According to DFT-PBEsol, lanthanum oxyselenide in P-3m1, No. 164 has a calculated energy gap of 2.4 eV. According to DFT-PBEsol, Mg4SnGeSi2O12 in P1 (+2% biaxial strain in the (100) plane, other dimensions held) has a CBM effective mass of 0.46 mₑ. At the LAK level, TaSiC2 in P-4m2, No. 115 shows a DOS near EF (about ±0.2 eV) of 0.513 states/eV per atom and a mean Fermi velocity ⟨vF⟩ of 4.121 10⁵ m/s. At the DFT-PBEsol level, GdYGe2 in Amm2 (+0.5% biaxial strain in the (100) plane) shows a DOS near EF (about ±0.2 eV) of 0.567 states/eV per atom, a mean Fermi velocity ⟨vF⟩ of 4.022 10⁵ m/s, a degree of spin polarisation around EF of -12.67 %, a largest atomic spin magnetic moment of 6.998 Bohr magnetons, a strain energy Es of 0.587 meV atom⁻¹ and a mean in-plane stress (negative in compression) of 0.878 GPa. At the DFT (r2SCAN) level, simple cubic antimony (external pressure of 0.5 GPa) shows a calculated energy gap of 0.0 eV. In the lab, Sb (amorphous) at ambient pressure shows a band gap of 0.1 eV. According to DFT-PBE, a two-dimensional (2D) nanosheet of ZrPtS4 (uniaxial ε = -0.8% along the shortest lattice translation) has an in-plane transverse strain of 0.159 %. At the PBE+U level, Rb5Ni2FeO6 in I-42d, No. 122 shows a ΔEf of -1.4 eV per atom. According to DFT (LDA), Li2InBi in Fm-3m, No. 225 (external pressure of 2 GPa) has a volume per atom of 20 Å³/atom. According to DFT-PBE, VZn3 in Pm-3m has a unit-cell parameter a of 3.818 angstrom, a D_calc of 7.373 g/cm^3 and a ⟨dNN⟩ of 2.700 angstrom. In experiments on it, a = 3.848 Å (diffraction). At the HSE06@PBE level, high quartz (silica) ((0001) in-plane biaxial strain of -0.8%) shows a calculated direct gap Eg,dir of 7.609 eV. In experiments on unstrained SiO2 (P42/mnm), the optical gap is 8.75 eV (single crystal, 290 K, optical absorption threshold). According to DFT-PBEsol, Co2PtNiSi4 in Pm, No. 6 ((010) in-plane biaxial strain of +2%) has a volume per atom of 12 Å³/atom. According to GFN1-xTB (tight binding), boron nitride in P-6m2, No. 187 (applied [1-100]–[0001] shear of +0.75%) (remark: doubtful: differences from other cells or methods may come from unequal k-meshes, smearings or other settings) has a lowest optical-branch frequency at the BZ center (negative for an imaginary mode) of 11.56 cm⁻¹. At the DFT-PBEsol level, GdCoAgB2 in I-4m2, No. 119 (external pressure of 4 GPa) shows a unit-cell parameter a of 3.680 angstrom, a c-axis length of 9.034 angstrom, a D_calc of 9.382 g/cm^3, a ⟨dNN⟩ of 2.172 angstrom, a shortest Ag nearest-neighbour distance of 2.301 angstrom and a longest Ag–X distance (X = first-shell neighbor) of 2.301 angstrom. According to DFT-PBEsol, tin carbide in P63mc, No. 186 (+3% strain applied along the [1-100] axis) has a volume per atom of 16 Å³/atom. According to revPBE, HfZr3S8 in I-42m, No. 121 (external pressure of 1 GPa) has a CBM effective mass of 0.26 mₑ. At the HSE06@PBE level, a two-dimensional (2D) nanosheet of platinum diselenide shows a calculated direct gap Eg,dir of 2.018 eV.